Na2LaO6I in #148 | DFT (PBEsol) | volume 13.8 Å³ per atom
RhSn2 in Fm-3m, +2% biaxial strain in the (001) plane | HSE06 hybrid DFT | volume 21.4 Å³ per atom [measured: unstrained RhSn2 (I4/mcm): volume 19.25 Å³/atom (diffraction)]
BaZn2MgSi2O8 in #147 | SevenNet-l3i5 (machine-learned potential) | volume 12.1 Å³ per atom
rutile-type IrO2, +1.5% uniaxial strain along [001] | MS-B86bl | volume 10.8 Å³ per atom [measured: unstrained IrO2 (P42/mnm): volume 10.68 Å³/atom (diffraction)]
TaRu5 in #123 | HSEsol+SOC | volume 13.8 Å³ per atom
La3YS6 in P3m1 | DFT (PBEsol) | volume 24.8 Å³ per atom
BeHg2Zn2Se5 in #119, -1.2% uniaxial strain along [100] | r2SCAN meta-GGA | volume 23.9 Å³ per atom
AgSn in Cmcm | optB88-vdW | volume 22.7 Å³ per atom
zinc blende AlP in #216, +1.2% uniaxial strain along [111] | r2SCAN+D3(BJ)-ATM | volume 20.5 Å³ per atom
Ca2HfZrSbP3 in #6 | HSE06 hybrid DFT | volume 22.7 Å³ per atom
Cd2Zn3S2Se3 in #44, +1% biaxial strain in the (001) plane | DFT-LDA | volume 22.8 Å³ per atom
NaLiTeO4 in #82 | r2SCAN meta-GGA | volume 16.1 Å³ per atom
TaTiGe2 in #10 | DFT (PBEsol) | volume 16.0 Å³ per atom
TaMn in Pm-3m | MS2 | volume 14.0 Å³ per atom
TiAsTe in #12 | BEEF-vdW | volume 20.8 Å³ per atom [measured: TiAsTe (Immm): volume 20.00 Å³/atom (153 K, diffraction)]
wurtzite InN | DFT-LDA | volume 14.9 Å³ per atom [measured: volume 15.39 Å³/atom (diffraction)]
MoN in #194 | HSE06 hybrid DFT | volume 9.8 Å³ per atom [measured: MoN (P63mc): volume 10.01 Å³/atom (diffraction)]
NaBa2AgBr6 in #146, at 2 GPa | AM05 (remark: doubtful: it relaxed to a cell whose proportions differ from the given one's by over 8%) | volume 31.1 Å³ per atom
NbSeS in #6 | vdW-DF2 | volume 23.6 Å³ per atom
Cs3RbAu2Sb2 in #6 | DFT (PBEsol) | volume 39.4 Å³ per atom
InAlN2 in #156, -0.8% uniaxial strain along [1-100] | DFT (PBEsol) | volume 12.9 Å³ per atom
ZrRhPdAl in #216 | DFT (PBEsol) | volume 15.8 Å³ per atom
Al3In3P4As2 in #156 | r2SCAN meta-GGA | volume 23.8 Å³ per atom
zinc blende InSb, +3.6% uniaxial strain along [110] | DFT-LDA | volume 34.2 Å³ per atom [measured: unstrained InSb (F-43m): volume 33.85 Å³/atom (diffraction)]